Simulation summary

[DFT-r2SCAN] Bi2TiO5 (space group No. 36): mean atomic volume = 15.5 A^3/atom
[DFT-r2SCAN] CaP (calcium monophosphide) (space group No. 225): mean atomic volume = 25.1 A^3/atom
[r²SCAN+U] Ni5GeO4(BO3)2 (space group No. 62): mean atomic volume = 9.2 A^3/atom
[DFT-r2SCAN] KSr3Nb4O12 (space group No. 229): mean atomic volume = 13.1 A^3/atom
[vdW-DF-cx] In2SeS (space group P3m1): mean atomic volume = 32.0 A^3/atom
[r²SCAN+rVV10] tetragonal thallium monosulfide (space group No. 140): mean atomic volume = 25.8 A^3/atom [expt.: volume 25.76 Å³/atom (diffraction)]
[DFT-r2SCAN] SrHfGeO5 (space group No. 15): mean atomic volume = 14.0 A^3/atom
[DFT-r2SCAN] Ba3Ag3Au2 (space group P-62m): mean atomic volume = 32.0 A^3/atom